First-principles data

crystal; space group; case; expt.; functional; remark; ω_max(Γ) [cm⁻¹]
ScSbSe2Te; -; two-dimensional structure; -; PBEsol; without LO-TO splitting; 262
α-WC; -; sheared by +3.6% between the [1-100] and [11-20] axes; -; rev-vdW-DF2; without LO-TO splitting; 622
beta-Si3N4; P6_3/m, hexagonal; +2.4% equibiaxial strain in (0001); unstrained Si3N4 (P63/m): highest zone-centre phonon = 1047 cm⁻¹ (Raman); non-SCC DFTB (tight binding); without LO-TO splitting; 1072
ScPO4; I-4, tetragonal; +0.8% equibiaxial strain in (001); -; PET-OMAD-S (machine-learned potential); without LO-TO splitting; 1060